Calculated properties

## perovskite potassium magnesium trifluoride in #221
PBE+D3 results
a-axis length: 4.017 Å
experimental value: a = 3.989 Å (cubic perovskite)

## silver tantalate (AgTaO<sub>3</sub>) in #161
PBE+D3 results
a-axis length: 5.527 Å
c-axis length: 13.840 Å
experimental value: a = 5.528, c = 13.716 Å (diffraction)

## rock-salt holmium mononitride
B3LYP results
a-axis length: 4.895 Å
experimental value: a = 4.87 Å

## antifluorite diberyllium boride
vdW-DF2 results
a-axis length: 4.576 Å
experimental value: a = 4.661 Å (fluorite type)

## β-GeS2 in P21/c
vdW-DF3-opt2 results
a-axis length: 6.728 Å
b-axis lattice constant: 16.177 Å
c-axis length: 11.219 Å
lattice angle β: 90.94 degrees
experimental value: a = 6.695, b = 16.037, c = 11.423 Å (monoclinic layered, single crystal, 300 K, single-crystal X-ray diffraction, on the paper's own axes)

## α-BeH2 in Ibam
rVV10 results
a-axis length: 4.117 Å
b-axis lattice constant: 9.033 Å
c-axis length: 7.643 Å
experimental value: a = 4.16, b = 9.082, c = 7.707 Å (diffraction, on the paper's own axes)

## ilmenite sodium bismuthate(V)
optB88-vdW results
a-axis length: 5.657 Å
c-axis length: 15.878 Å
experimental value: a = 5.567, c = 15.989 Å (neutron powder diffraction)

## chalcopyrite copper gallium disulfide
PBEsol results
a-axis length: 5.283 Å
c-axis length: 10.491 Å
experimental value: a = 5.351, c = 10.484 Å (chalcopyrite, single crystal, X-ray diffraction)